LDA run on SnPb3 (space group Pm-3m) finished: compression modulus = 55 GPa
PBEsol+U run on Ga3VO7 (space group R3m), +1% biaxial strain in the (11-20) plane finished: calculated electronic band gap = 3.44 eV
PBEsol run on Ti3WN2 (space group Imm2) finished: bulk resistivity at room temperature = 64.0 uOhm cm
GW (G₀W₀@PBEsol) run on Mg5SSeTe3 (space group R3m), +1.6% [0001] uniaxial strain, lateral dimensions fixed finished: calculated minimum vertical band gap = 2.709 eV
PBEsol run on InAlBP3 (space group P3m1) finished: enthalpy of formation = -0.07 eV atom⁻¹
PBEsol run on LiBaZnF6 (space group P312) finished: min. optical phonon freq. at Γ (imag. as negative) = 59.05 cm-1
PBEsol run on ZrPd3 (space group Pm-3m) finished: density of states within about 0.2 eV of the Fermi energy = 0.398 states/eV per atom, mean Fermi velocity ⟨vF⟩ = 2.595 10⁵ m/s, direction-averaged ωp = 2.593 eV, mean ρ0 × λ over crystal directions = 40.54 10⁻¹⁶ Ω m²
PBEsol run on NbPt3Zn2 (space group P4/mmm) finished: calculated electronic band gap = 0.00 eV
PBEsol run on Sn2Ge3S2Se3 (space group R3m), -1.5% uniaxial strain parallel to [0001] (remark: doubtful: it relaxed to a cell whose proportions differ from the given one's by over 8%; without LO-TO splitting) finished: highest optical phonon frequency at Γ = 239 cm-1
MEAM (force field) run on Ti3Pd5 (space group P4/mmm), -0.8% biaxial strain parallel to (110) finished: E(ε) − E(0) = 1.997 meV per atom, direction-averaged in-plane stress σip (positive for tension) = -2.680 GPa
HSE06 run on TlGeSbCl6 (space group P312) finished: cell volume per atom = 32.9 Å3/atom
rVV10 run on SrAu2MgGe (space group Imm2) finished: enthalpy of formation = -0.58 eV atom⁻¹
HSE06+D3 run on NO2 (space group P-1), 2 GPa finished: cell length a = 3.874 Å, b = 3.830 Å, unit-cell parameter c = 5.005 Å, mass density = 2.162 g cm⁻³, average nearest-neighbor distance ⟨dNN⟩ = 1.188 Å, shortest O–neighbor distance in the first coordination shell = 1.187 Å; vs lab value: NO2 (solid, Im-3) at ambient pressure: density = 1.979 g/cm³ (78 K)
HISS run on MnFeB2 (space group Amm2) finished: calculated electronic band gap = 0.00 eV
PBEsol run on full-Heusler TiFe2Si finished: calculated electronic band gap = 0.35 eV; vs lab value: TiFe2Si (full Heusler L2_1, Fm-3m): band gap = 0.4 eV (film, 300 K, optical absorption)
r2SCAN run on SnGe4 (space group R3m), at 6 GPa finished: cell length a = 4.035 Å, unit-cell parameter c = 49.56 Å, mass density = 5.833 g cm⁻³, average nearest-neighbor distance ⟨dNN⟩ = 2.442 Å, shortest Ge–neighbor distance in the first coordination shell = 2.392 Å, distance from germanium to the furthest atom in its first coordination sphere = 2.581 Å